PBE+U predicts that Mn₂ZrTiO₆ (space group R3, No. 146) (uniaxial strain ε = +1.5% along [11̄00]) has a highest spin magnetic moment among all atomic sites of 4.534 Bohr magnetons. DFT (PBE) predicts that LaBiFe₂O₆ (space group R3, No. 146) has a highest spin magnetic moment among all atomic sites of 3.552 Bohr magnetons. DFT (PBE) gives Mn₄Rh₂C (space group Fd3̄m, No. 227) a highest spin magnetic moment among all atomic sites of 2.950 Bohr magnetons. DFT (PBE) predicts that Mn₂PI (space group Cm, No. 8) has a highest spin magnetic moment among all atomic sites of 3.732 Bohr magnetons. DFT (r2SCAN) gives NaCoGe3O8 (space group Pc) a highest spin magnetic moment among all atomic sites of 3.000 Bohr magnetons. hybrid DFT (HSE06) predicts that zircon-type gadolinium vanadate has a highest spin magnetic moment among all atomic sites of 6.846 Bohr magnetons. vdW-DF-C09 predicts that CdCl2-type NiI2 (space group R-3m) (remark: not the ground state) has a highest spin magnetic moment among all atomic sites of 1.208 Bohr magnetons. As measured, it has an ordered moment of 1.6 μB (for Ni, 4.2 K, neutron diffraction). DFT (PBE) gives a 2D form of NiSnO₂Cl₂ a highest spin magnetic moment among all atomic sites of 1.548 Bohr magnetons. DFT (PBEsol) gives a 2D form of CoCrCl₆ a highest spin magnetic moment among all atomic sites of 2.627 Bohr magnetons. PBE+U gives Gd2Mn12As3P4 (space group P-6) a highest spin magnetic moment among all atomic sites of 6.960 Bohr magnetons. hybrid DFT (HSE06) gives Mg₃NiO₄ (space group Pm3̄m, No. 221) a highest spin magnetic moment among all atomic sites of 1.635 Bohr magnetons. PBEsol+U gives AgNdO₂ (space group I4₁/amd, No. 141) a highest spin magnetic moment among all atomic sites of 2.844 Bohr magnetons. DFT (r2SCAN) gives CoZnO₂ (space group Cm, No. 8) (-2.25% equibiaxial strain in (001)) a highest spin magnetic moment among all atomic sites of 2.490 Bohr magnetons. PBE+U gives CsRb2V3O6 (space group P1) a highest spin magnetic moment among all atomic sites of 1.840 Bohr magnetons. vdW-DF-cx predicts that La₂NiO₄ (space group Fmmm, No. 69) has a highest spin magnetic moment among all atomic sites of 1.150 Bohr magnetons. Measurements on La2NiO4 (phase not stated) find an ordered moment of 1.68 μB (for Ni, neutron diffraction). DFT (r2SCAN) predicts that BaNiCr₃O₈ (space group R3̄m, No. 166) has a highest spin magnetic moment among all atomic sites of 2.310 Bohr magnetons.